Computed values

DFT (r2SCAN) run on SrNiRh2Ga4 (#166) finished: compression modulus = 91 GPa
DFT (r2SCAN) run on YAl7N8 (#8) finished: compression modulus = 188 GPa
DFT (r2SCAN) run on MoCo3Ni4 (#139) finished: compression modulus = 223 GPa
r2SCAN+U run on MnInCrO4 (#74) finished: compression modulus = 162 GPa
DFT (r2SCAN) run on CrMn2Pt (#123) finished: compression modulus = 130 GPa
r2SCAN+rVV10 run on TaRhS4 (#31) finished: compression modulus = 46 GPa
r2SCAN+U run on MgCoFe4O8 (#160) finished: compression modulus = 182 GPa
DFT (r2SCAN) run on rhombohedral NaNbO3 (#161) finished: compression modulus = 119 GPa; vs observed: NaNbO3 (Pbcm): bulk modulus = 157.5 GPa (298 K)
DFT (r2SCAN) run on Hf3ZrZn4 (P4/mmm) finished: compression modulus = 123 GPa
DFT (r2SCAN) run on CaSi(PO4)2 (#12) finished: compression modulus = 102 GPa
DFT (r2SCAN) run on HfTiO4 (P21212) finished: compression modulus = 219 GPa; vs observed: HfTiO4 (columbite-type (alpha-PbO2), disordered cations, Pbcn): bulk modulus = 147 GPa (ceramic, 300 K, high-pressure x-ray diffraction)
DFT (r2SCAN) run on K4W2O6S2·3H2O (#15) finished: compression modulus = 23 GPa
DFT (r2SCAN) run on Zr4AlC2S (P-6m2) finished: compression modulus = 147 GPa
DFT (r2SCAN) run on Zr4Zn2C (#227) finished: compression modulus = 130 GPa
r2SCAN+rVV10 run on Ba2InCrTe5 (Cmc21) finished: compression modulus = 32 GPa
DFT (r2SCAN) run on Ca2Pd5Bi (#107) finished: compression modulus = 80 GPa
DFT (r2SCAN) run on Co4AuSe8 (#216) finished: compression modulus = 73 GPa
r2SCAN+U run on Ca2NbMoO6 (P21/c) finished: compression modulus = 173 GPa
DFT (r2SCAN) run on Ca2Pd4As3P (P-4m2) finished: compression modulus = 105 GPa
r2SCAN+rVV10 run on C12H17OP (P21) finished: compression modulus = 12 GPa
DFT (r2SCAN) run on SrMoO2N (P4/mmm) finished: compression modulus = 212 GPa
DFT (r2SCAN) run on PdBi (#14) finished: compression modulus = 98 GPa
DFT (r2SCAN) run on LaPd4Al8 (#139) finished: compression modulus = 127 GPa
DFT (r2SCAN) run on SrCu2Ge (#194) finished: compression modulus = 64 GPa
DFT (r2SCAN) run on Rh2ZrIn (I4/mmm) finished: compression modulus = 183 GPa
r2SCAN+rVV10 run on RbTl5Cl6 (#12) finished: compression modulus = 24 GPa
DFT (r2SCAN) run on PdRhTe3 (#36) finished: compression modulus = 99 GPa
DFT (r2SCAN) run on Sc3Rh2 (#123) finished: compression modulus = 108 GPa
DFT (r2SCAN) run on KHC4O4Cl2 (P1) finished: compression modulus = 20 GPa
DFT (r2SCAN) run on RhPt4 (#166) finished: compression modulus = 258 GPa
DFT (r2SCAN) run on LaRhAl4 (#51) finished: compression modulus = 94 GPa
DFT (r2SCAN) run on Ce2Ni2In (#127) finished: compression modulus = 90 GPa